Simulation summary

PBEsol run on Mg3Cd2Zn3S8 in Cmm2 finished: enthalpy of formation = -1.0 eV/atom
PBE run on Li2Hf2O5 in P4/mmm finished: enthalpy of formation = -2.7 eV/atom
PBE run on CdZn3Te4 in P3m1 finished: enthalpy of formation = -0.4 eV/atom
PBE run on Au2BiAsO8 in C2 (remark: doubtful) finished: enthalpy of formation = -0.5 eV/atom
SevenNet-l3i5 (machine-learned potential) run on TaWC in P3m1 finished: enthalpy of formation = -0.3 eV/atom
PBEsol run on Mn2Co2N in Cmmm finished: enthalpy of formation = -0.2 eV/atom
LDA run on CuSbS2 in R3m finished: enthalpy of formation = -0.1 eV/atom; vs expt.: CuSbS2 (Pnma): formation enthalpy = -127 kJ/mol, or -0.329 eV per atom (at 298 K, by electromotive force measurements)
MACE-MPA-0 (machine-learned potential) run on RuIr3Ni2Si3 in P3m1 finished: enthalpy of formation = -0.2 eV/atom
r2SCAN run on CdHgZnTe3 in P3m1 (remark: doubtful: it includes the strain energy of another functional's geometry) finished: enthalpy of formation = -0.4 eV/atom
optB88-vdW run on V3PdCd8 in P4/mmm (remark: not the ground state; doubtful: it includes the strain energy of another functional's geometry) finished: enthalpy of formation = 0.2 eV/atom
PET-OMat-S (machine-learned potential) run on A15 Nb3Ga in Pm-3n finished: enthalpy of formation = -0.2 eV/atom
TPSS run on TiZr2NbSi4 in Pmm2 (remark: doubtful: it includes the strain energy of another functional's geometry) finished: enthalpy of formation = -0.6 eV/atom
r2SCAN run on ScAl2B5P8 in Cm finished: enthalpy of formation = -0.3 eV/atom
r2SCAN run on HfZrGe2O8 in C222 (remark: doubtful: it includes the strain energy of another functional's geometry) finished: enthalpy of formation = -2.7 eV/atom
PBEsol run on Sr2ZrTiO6 in Fm-3m finished: enthalpy of formation = -3.3 eV/atom
PBE run on Ag5BiS4Cl2 in Amm2 finished: enthalpy of formation = -0.2 eV/atom
r2SCAN run on W15Co in Pm-3m (remark: doubtful: it includes the strain energy of another functional's geometry) finished: enthalpy of formation = 0.1 eV/atom
PBE run on CaPbTe2 in P4/mmm finished: enthalpy of formation = -1.0 eV/atom
LDA run on ScBN2 in P-62m (remark: doubtful: it includes the strain energy of another functional's geometry) finished: enthalpy of formation = -1.1 eV/atom
PBEsol run on Zr2VRu3Si3 in Amm2 (remark: doubtful: it includes the strain energy of another functional's geometry) finished: enthalpy of formation = -0.8 eV/atom
LDA run on Cd2GeSiO6 in R3 (remark: doubtful: it includes the strain energy of another functional's geometry) finished: enthalpy of formation = -2.0 eV/atom
PBEsol run on orthorhombic ZnGeN2 in Pna21 finished: enthalpy of formation = -0.3 eV/atom
vdW-DF-C09 run on KLi2AuO2 in Ama2 finished: enthalpy of formation = -1.2 eV/atom
PBE run on SiC in P-6m2 finished: enthalpy of formation = 1.0 eV/atom; vs expt.: SiC (cubic, beta, F-43m): formation enthalpy = -65.3 kJ/mol (298.15 K)
MACE-MPA-0 (machine-learned potential) run on HfNbN2 in P-6m2 finished: enthalpy of formation = -1.3 eV/atom
r2SCAN run on Ca2Y2CP2 in P-6m2 (remark: doubtful: it includes the strain energy of another functional's geometry) finished: enthalpy of formation = -0.8 eV/atom
revPBE run on Na2AgSbO4 in P-6m2 finished: enthalpy of formation = -0.9 eV/atom
r2SCAN run on Ru4GeSi3 in R3 (remark: doubtful: it includes the strain energy of another functional's geometry) finished: enthalpy of formation = -0.5 eV/atom
rVV10 run on SnGeSe2 in Pmn2_1 finished: enthalpy of formation = -0.4 eV/atom
LDA run on SnCd2Te3 in I4/mmm finished: enthalpy of formation = -0.2 eV/atom
PBE run on Li2SrTa2S7 in I4/mmm finished: enthalpy of formation = -1.1 eV/atom
PBEsol run on LiAlPCl in P6_3mc finished: enthalpy of formation = -0.2 eV/atom